DFT results

formula  space group  functional  volume [Å³ per atom]  expt.
Ba2YInSe5  Cmc21  r²SCAN+rVV10  29.7  volume 29.37 Å³/atom (153 K, diffraction)
ScInF6  R-3  DFT (r2SCAN)  15.3  -
rock-salt DyAs  -  DFT (r2SCAN)  24.4  volume 24.14 Å³/atom (diffraction)
BaGaF5  P212121  DFT (r2SCAN)  13.9  volume 14.02 Å³/atom (diffraction)
PbHfS3  Pnma  r²SCAN+rVV10  23.5  volume 23.40 Å³/atom (diffraction)
C2H6N4O4PRb  Fdd2  r²SCAN+rVV10  10.2  -
KNaSmTaO5  P4/nmm  DFT (r2SCAN)  14.8  -
RbNbO(AsO4)Cl  P4/nmm  DFT (r2SCAN)  19.3  -
AgIn3Se5  P1  r²SCAN+rVV10  27.9  -
CrNiP  P-62m  DFT (r2SCAN)  11.9  -
ZnAu2F8  P21/c  DFT (r2SCAN)  14.0  volume 14.07 Å³/atom (diffraction)
LaTaO4  C2/c  DFT (r2SCAN)  13.8  LaTaO4 (Cmc21): volume 13.72 Å³/atom (diffraction)